DFT results

With r²SCAN, we obtain for Pt$_{4}$W (#12) a unit-cell parameter a of 8.832 Å, a cell parameter along the b axis of 3.900 Å and a unit-cell parameter c of 6.245 Å.
Calculations on GaIn$_{6}$Sn$_{2}$ (#12) with PBEsol yield a unit-cell parameter a of 12.85 Å, a cell parameter along the b axis of 3.459 Å, a unit-cell parameter c of 10.46 Å, a mass density of 7.365 g/cm³, an average nearest-neighbor distance ⟨d$_{NN}$⟩ of 3.131 Å and an angle β between the conventional lattice vectors a and c of 104.9 °.
With r2SCAN+rVV10, we obtain for the Pt$_\text{W}$ defect in 2H-Te$_{2}$W (substituted fraction x = 1/8) a unit-cell parameter a of 3.543 Å, a unit-cell parameter c of 14.34 Å, an average bond length at the dopant site (6 nearest neighbors) of 2.810 Å and a volume change per atom of 1.237 %.
Calculations on L12 NbRh$_{3}$ with r²SCAN yield a unit-cell parameter a of 3.869 Å. In the lab, it shows a = 3.857 Å (diffraction).
With r²SCAN, we obtain for BaCa$_{3}$Se$_{4}$ (#194) a unit-cell parameter a of 4.294 Å and a unit-cell parameter c of 28.57 Å.
Calculations on the Ag$_\text{Ga}$ defect in Ga$_{2}$S$_{2}$Te (#109) (substituted fraction x = 1/12) with r²SCAN yield a unit-cell parameter a of 7.230 Å, a unit-cell parameter c of 10.34 Å, an average bond length at the dopant site (4 nearest neighbors) of 2.610 Å and a volume change per atom of 3.529 %.
With r2SCAN+D3(BJ), we obtain for Br$_{2}$PdSe$_{6}$ (#2) a unit-cell parameter a of 4.398 Å, a cell parameter along the b axis of 7.591 Å and a unit-cell parameter c of 8.018 Å. Experiment gives Br2PdSe6 (P-1) a = 4.395, b = 7.605, c = 7.992 Å (X-ray diffraction, on the paper's own axes).
With r²SCAN, we obtain for ScFeGa3 (Pm-3m) a unit-cell parameter a of 6.111 Å.
Calculations on the Cr$_\text{Cu}$ defect in CCuNS (#186) (substituted fraction x = 1/8) with r²SCAN yield a unit-cell parameter a of 3.809 Å, a unit-cell parameter c of 11.00 Å, a mean separation between the doped site and its nearest neighbour (NN) of 1.974 Å and a volume change per atom of 1.972 %.
Calculations on the N$_\text{O}$ defect (site 1 of 9) in La$_{4}$LuO$_{9}$Sc (#8) (substituted fraction x = 1/18) with HSE06 yield a unit-cell parameter a of 19.01 Å, a cell parameter along the b axis of 3.951 Å, a unit-cell parameter c of 6.443 Å, a mean separation between the doped site and its nearest neighbour (NN) of 2.349 Å and a volume change per atom of 0.794 %.
Calculations on the Fe$_\text{Co}$ defect (site 3 of 3) in Co$_{7}$IrSi$_{8}$ (#146) (substituted fraction x = 1/14) with r²SCAN yield a unit-cell parameter a of 6.273 Å, a unit-cell parameter c of 15.40 Å, an average bond length at the dopant site (13 nearest neighbors) of 2.538 Å and a volume change per atom of 0.119 %.
With r²SCAN, we obtain for the Zr$_\text{Ti}$ defect in GaInPd$_{2}$Ti$_{2}$ (#187) (substituted fraction x = 1/12) a unit-cell parameter a of 4.545 Å, a unit-cell parameter c of 5.489 Å, an average bond length at the dopant site (14 nearest neighbors) of 2.968 Å and a volume change per atom of 1.014 %.
With PBEsol, we obtain for orthorhombic AlMnYS4 (#74) (remark: not the ground state) a unit-cell parameter a of 7.409 Å, a cell parameter along the b axis of 7.475 Å and a unit-cell parameter c of 10.44 Å.
Calculations on the Nb$_\text{Sn}$ defect in alpha-Sn (x_Nb = 6.25%) with r²SCAN yield a unit-cell parameter a of 6.547 Å, an average bond length at the dopant site (4 nearest neighbors) of 2.765 Å and a volume change per atom of -0.906 %.
Calculations on C$_{7}$Hf$_{3}$NbTa$_{3}$ (#1) with r²SCAN yield a unit-cell parameter a of 3.206 Å, a cell parameter along the b axis of 5.554 Å and a unit-cell parameter c of 9.616 Å.
Calculations on As$_{10}$Te$_{3}$ (#166) with r2SCAN+D3(BJ) yield a unit-cell parameter a of 3.857 Å and a unit-cell parameter c of 72.08 Å.
With r2SCAN+rVV10, we obtain for the Sn$_\text{Ge}$ defect (site 2 of 3) in Ge$_{3}$Sb$_{2}$SeTe$_{5}$ (#1) (substituted fraction x = 1/9) a unit-cell parameter a of 4.175 Å, a cell parameter along the b axis of 4.173 Å, a unit-cell parameter c of 21.34 Å, an average bond length at the dopant site (3 nearest neighbors) of 2.944 Å and a volume change per atom of 1.216 %.
With r²SCAN, we obtain for the Si$_\text{C}$ defect (next to 3 Ta and 3 Zr) in C$_{2}$NTaZr$_{2}$ (#156) (substituted fraction x = 1/8) a unit-cell parameter a of 3.307 Å, a unit-cell parameter c of 8.041 Å, an average bond length at the dopant site (6 nearest neighbors) of 2.486 Å and a volume change per atom of 4.747 %.
Calculations on the Sn$_\text{Ga}$ defect in FeSi-type GaPd (substituted fraction x = 1/16) with r²SCAN yield a unit-cell parameter a of 4.930 Å, an average bond length at the dopant site (13 nearest neighbors) of 2.884 Å and a volume change per atom of 1.606 %.
Calculations on V substituting for Hf in HfCl2Br2 (P2/c) (1 in 6) with r2SCAN+D3(BJ) yield a unit-cell parameter a of 6.308 Å, a cell parameter along the b axis of 7.887 Å, a unit-cell parameter c of 6.145 Å, an average bond length at the dopant site (6 nearest neighbors) of 2.399 Å and a volume change per atom of -2.137 %.
With HSE06, we obtain for Pb substituting for Si (site 2 of 2) in SnSiGe2 (C222) (16.7% Pb) a unit-cell parameter a of 5.900 Å, a cell parameter along the b axis of 17.58 Å, a unit-cell parameter c of 5.906 Å, an average bond length at the dopant site (4 nearest neighbors) of 2.646 Å and a volume change per atom of 3.413 %.
Calculations on η-Ni$_{2}$OTi$_{4}$ with r²SCAN yield a unit-cell parameter a of 11.28 Å. When it is measured, a = 11.328 Å (X-ray and neutron powder diffraction).
With r²SCAN, we obtain for LaRhIn (P31m) a unit-cell parameter a of 7.648 Å and a unit-cell parameter c of 4.130 Å.
Calculations on the Cl$_\text{S}$ defect (site 8 of 10) in Hf$_{2}$S$_{10}$Ti$_{2}$Zr (#156) (substituted fraction x = 1/30) with r2SCAN+rVV10 yield a unit-cell parameter a of 3.554 Å, a unit-cell parameter c of 29.10 Å, an average bond length at the dopant site (3 nearest neighbors) of 2.659 Å and a volume change per atom of -0.200 %.
With r²SCAN, we obtain for the H$_\text{N}$ defect in MAX-phase AlNTi$_{2}$ (substituted fraction x = 1/8) a unit-cell parameter a of 2.978 Å, a unit-cell parameter c of 13.63 Å, an average bond length at the dopant site (6 nearest neighbors) of 2.146 Å and a volume change per atom of 0.214 %.
With r²SCAN, we obtain for Mg3Y3PdGa2 (P31m) a unit-cell parameter a of 7.339 Å and a unit-cell parameter c of 4.296 Å.
With PBEsol, we obtain for WCr3 (Fm-3m) a unit-cell parameter a of 5.827 Å, a mass density of 11.41 g/cm³, an average nearest-neighbor distance ⟨d$_{NN}$⟩ of 2.523 Å and a closest atom–atom distance of 2.523 Å.
Calculations on alpha-rhombohedral B with r²SCAN yield a unit-cell parameter a of 4.900 Å and a unit-cell parameter c of 12.52 Å. Experiment gives B (R-3m) a = 4.908, c = 12.567 Å (α-rhombohedral).
Calculations on the Sn$_\text{Al}$ defect (site 1 of 2) in Al$_{2}$NbO$_{8}$Ta (#8) (substituted fraction x = 1/8) with r²SCAN yield a unit-cell parameter a of 12.24 Å, a cell parameter along the b axis of 3.790 Å, a unit-cell parameter c of 6.536 Å, an average bond length at the dopant site (6 nearest neighbors) of 2.031 Å and a volume change per atom of 2.261 %.
Calculations on the Ce$_\text{La}$ defect in Co$_{2}$La (#191) (substituted fraction x = 1/8) with PBEsol (remark: doubtful) yield a unit-cell parameter a of 3.880 Å, a unit-cell parameter c of 4.127 Å, an average bond length at the dopant site (12 nearest neighbors) of 3.010 Å and a volume change per atom of -1.225 %.
With r²SCAN, we obtain for Ga substituting for Si (site 4 of 8) in Hf3Ti5Si8 (Pm) (1 in 16) a unit-cell parameter a of 6.683 Å, a cell parameter along the b axis of 3.683 Å, a unit-cell parameter c of 10.20 Å, an average bond length at the dopant site (9 nearest neighbors) of 2.650 Å and a volume change per atom of 0.609 %.
Calculations on the S$_\text{N}$ defect in NZr$_{4}$ (#221) (substituted fraction x = 1/8) with r²SCAN yield a unit-cell parameter a of 4.603 Å, an average bond length at the dopant site (6 nearest neighbors) of 2.468 Å and a volume change per atom of 2.607 %.